Benchmark for Na2Lu2B2TeO10 (P21/c)

Volume: calculated: r2SCAN+rVV10 11.53 Å³/atom; r2SCAN 11.66 Å³/atom | expt.: 11.66 Å³/atom (293 K, diffraction)